{"compound": "RhV2", "space_group": "I4/mmm, #139", "method": "DFT-PBEsol", "electronic DOS in a window of about ±0.2 eV centered on the Fermi energy [states/eV per atom]": 1.492, "mean Fermi speed [10⁵ m/s]": 2.707}
{"compound": "TiNb2O6", "space_group": "C2/c, #15", "method": "PBEsol+DMFT", "max. long-lived d moment (PM state) [Bohr magnetons]": 0.180, "max. instantaneous d moment [Bohr magnetons]": 1.460, "quasi-particle mass in units of the bare band mass": 1.186}
{"compound": "AuSe2Br6", "space_group": "P-1, #2", "method": "DFT (LDA)", "electronic DOS in a window of about ±0.2 eV centered on the Fermi energy [states/eV per atom]": 0.342}
{"compound": "Cs3H2F", "space_group": "P-3m1, #164", "method": "PBEsol+D3", "remark": "without LO-TO splitting", "ω_max(Γ) [1/cm]": 742}
{"compound": "Ta4Sn4TeSe3", "space_group": "I4mm, #107", "system": "+2% equibiaxial strain in (001)", "method": "HSE06+D3(BJ)", "remark": "doubtful", "strain energy [meV/atom]": 8.817}
{"compound": "Co2ZrY", "space_group": "P4/mmm, #123", "method": "DFT-PBEsol", "remark": "doubtful", "magnetic moment [Bohr magnetons per atom]": 0.2}
{"compound": "Ru", "space_group": "Fm-3m", "system": "+1% biaxial strain in the (111) plane", "method": "DFT-PBEsol", "atomic volume [Å3/atom]": 14, "measured": "unstrained Ru (P63/mmc): volume = 13.55 Å³/atom (diffraction)"}
{"compound": "Co2YLaCSi2", "space_group": "Cm, #8", "method": "DFT-PBEsol", "electronic DOS in a window of about ±0.2 eV centered on the Fermi energy [states/eV per atom]": 0.666}
{"compound": "Re2MoTe6", "space_group": "C2/m", "system": "at 4 GPa", "method": "r²SCAN+rVV10", "largest Mo–ligand distance in the first coordination shell [Å]": 3.383, "relative change in volume ΔV/V0 [%]": -7.909}
{"compound": "Ta2TiZrN4", "space_group": "Pmm2, #25", "system": "+1% equibiaxial strain in (001)", "method": "PET-OMAD-S (machine-learned potential)", "strain energy [meV/atom]": 3.624, "average in-plane stress (tensile positive) [GPa]": 5.482}
{"compound": "GeSe2", "space_group": "I-42d", "system": "+2.4% biaxial strain in the (001) plane", "method": "DFT (r2SCAN)", "directionally averaged hole effective mass (harmonic mean) [m0]": 0.534, "strain energy [meV/atom]": 1.498, "average in-plane stress (tensile positive) [GPa]": 0.361}
{"compound": "tetragonal CHN", "space_group": "I4mm", "method": "M05-2X", "computed bandgap [eV]": 11.5}
{"compound": "PbAu2Ag", "space_group": "Cmc21, #36", "system": "-2.25% equibiaxial strain in (100)", "method": "hybrid DFT (HSE06)", "computed bandgap [eV]": 0.0}
{"compound": "Mg2TiSiN4", "space_group": "Pmc21", "method": "DFT (r2SCAN)", "formation energy [eV atom⁻¹]": -1.4}
{"compound": "RhPt2Cu4Ni", "space_group": "I4/mmm", "system": "-0.5% biaxial strain in the (001) plane", "method": "DFT (r2SCAN)", "out-of-plane strain normal to (001) [%]": 0.787}
{"compound": "WY6O12", "space_group": "R-3, #148", "system": "under 8 GPa pressure", "method": "DFT-PBEsol", "median of the optical transition energies [eV]": 8.586}
{"compound": "YFeGa", "space_group": "P4/nmm", "method": "DFT (r2SCAN)", "remark": "doubtful: the cells may be in different spin or electronic states, so their differences needn't come from the stated change", "electronic DOS in a window of about ±0.2 eV centered on the Fermi energy [states/eV per atom]": 0.570}
{"compound": "Al3GaY3P7", "space_group": "R3m, #160", "system": "in the In3GaAl3P7 lattice", "method": "GW (G₀W₀@PBEsol)", "computed minimum direct band gap [eV]": 1.723}
{"compound": "HfTa4MoSi4", "space_group": "P4/m", "method": "BEEF-vdW", "atomic volume [Å3/atom]": 16}
{"compound": "CuFeBa2O4", "space_group": "C2/m, #12", "system": "under 4.5 GPa pressure", "method": "DFT (r2SCAN)", "atomic volume [Å3/atom]": 16}
{"compound": "InAgOS", "space_group": "P21/c, #14", "method": "GW (G₀W₀@r²SCAN)", "computed bandgap [eV]": 1.2}
{"compound": "CdCu2Pd4Y", "space_group": "R-3m, #166", "method": "hybrid DFT (HSE06)", "remark": "doubtful: it includes the strain energy of another functional's geometry", "formation energy [eV atom⁻¹]": -0.6}
{"compound": "SnGa4Sb2Te", "space_group": "Cm, #8", "method": "hybrid DFT (HSE06)", "computed bandgap [eV]": 0.0}
{"compound": "NiGd2BaO5", "space_group": "Immm, #71", "method": "PBEsol+DMFT", "max. long-lived d moment (PM state) [Bohr magnetons]": 1.834, "max. instantaneous d moment [Bohr magnetons]": 1.887}
{"compound": "SnIn2Pt6Sb", "space_group": "P-6m2, #187", "method": "GAM", "atomic volume [Å3/atom]": 20}
{"compound": "SnIn2AgAu2", "space_group": "R3m, #160", "system": "(0001) plane strained biaxially by -3.6%, remaining dimensions unchanged", "method": "mTASK", "electronic DOS in a window of about ±0.2 eV centered on the Fermi energy [states/eV per atom]": 0.275}
{"compound": "W5NbTa2", "space_group": "Amm2, #38", "method": "DFT (r2SCAN)", "electronic DOS in a window of about ±0.4 eV centered on the Fermi energy [states/eV per atom]": 0.525, "ΔE relative to the I4/mmm configuration [meV/atom]": 3.676}
{"compound": "87R-SiC", "space_group": "R3m", "system": "+1.6% biaxial strain in the (0001) plane", "method": "Tersoff (force field)", "strain energy [meV/atom]": 9.473, "average in-plane stress (tensile positive) [GPa]": 8.904}
{"compound": "BaBF5", "space_group": "Pmn21, #31", "system": "(001) plane strained biaxially by +1.5%, remaining dimensions unchanged", "method": "HSE06+BSE", "binding energy of the lowest zero-momentum exciton [eV]": 2.088, "energy of the first bright exciton [eV]": 7.629, "n(589 nm) with excitonic effects": 1.505}
{"compound": "HfTiBr6", "space_group": "P-31m", "system": "+1.5% biaxial strain in the (11-20) plane", "method": "rev-vdW-DF2", "remark": "doubtful", "strain energy [meV/atom]": 1.928}
{"compound": "Ag2InYBa2S2Se4", "space_group": "C2/m, #12", "system": "uniaxial strain ∥ [100]: +0.75%", "method": "DFT (r2SCAN)", "electron effective mass m* [m0]": 0.25}
{"compound": "AlYLa2O6", "space_group": "R-3, #148", "method": "SevenNet-0 (machine-learned potential)", "lowest optical-branch frequency at the BZ center (negative for an imaginary mode) [1/cm]": 90.73}